Computed values

HfCuPd3Zn in R3m by DFT-PBEsol (remark: without LO-TO splitting) -> highest optical phonon frequency at Γ 361 cm⁻¹
Cu2CdSnS2Te2 in #42, under 0.5 GPa by DFT-r2SCAN (remark: without LO-TO splitting) -> highest optical phonon frequency at Γ 297 cm⁻¹
2H-carborundum in #186, +1.5% [1-100]/[11-20] shear strain by r2SCAN+D4 (remark: without LO-TO splitting) -> highest optical phonon frequency at Γ 852 cm⁻¹; vs experiment: unstrained SiC (3-layer polytype, F-43m): highest zone-centre phonon 795 cm⁻¹ (Raman)
D022 VPd3 in #139, (001) plane strained biaxially by +2%, remaining dimensions unchanged by DFT-r2SCAN (remark: without LO-TO splitting) -> highest optical phonon frequency at Γ 195 cm⁻¹
wurtzite indium monophosphide in #186 by DFT (LDA) (remark: without LO-TO splitting) -> highest optical phonon frequency at Γ 336 cm⁻¹; vs experiment: InP (zinc blende (B3), F-43m): highest zone-centre phonon 306.9 cm⁻¹ (confocal micro-Raman)
AuAg2 in #12, -0.75% isotropic strain within the (001) plane by CHGNet 0.3.0 (machine-learned potential) (remark: without LO-TO splitting) -> highest optical phonon frequency at Γ 125 cm⁻¹
Ca2HgF6 in #71, -2.4% isotropic strain within the (001) plane by DFT-PBEsol (remark: without LO-TO splitting) -> highest optical phonon frequency at Γ 384 cm⁻¹
pyrochlore lutetium dititanate in #227, +0.5% strain applied along the [001] axis by DFT-PBEsol (remark: without LO-TO splitting) -> highest optical phonon frequency at Γ 785 cm⁻¹
Au3AgZn2 in #123, constrained to the Au3AgCu2 lattice by DFT-HSE06 (remark: without LO-TO splitting) -> highest optical phonon frequency at Γ 180 cm⁻¹
AuCu I, -2.4% strain applied along the [001] axis by EAM (force field) (remark: without LO-TO splitting) -> highest optical phonon frequency at Γ 199 cm⁻¹
Ca2Co2BSi in #71, -3% isotropic strain within the (100) plane by HISS (remark: without LO-TO splitting) -> highest optical phonon frequency at Γ 906 cm⁻¹
In2Si4O11 in P-1 by MACE-MPA-0+D3(BJ) (machine-learned potential) (remark: without LO-TO splitting) -> highest optical phonon frequency at Γ 1010 cm⁻¹
Cs2AlH5 in #123 by PET-MAD-S 1.6 (machine-learned potential) (remark: without LO-TO splitting) -> highest optical phonon frequency at Γ 1461 cm⁻¹
MgCdZnTe3 in #186 by DFT-PBEsol (remark: without LO-TO splitting) -> highest optical phonon frequency at Γ 279 cm⁻¹
TiNiIrAl in F-43m, at 8 GPa by BEEF-vdW (remark: without LO-TO splitting) -> highest optical phonon frequency at Γ 329 cm⁻¹
YGaAl2N4 in #25, +2.4% strain applied along the [010] axis by DFT-HSE06 (remark: without LO-TO splitting) -> highest optical phonon frequency at Γ 734 cm⁻¹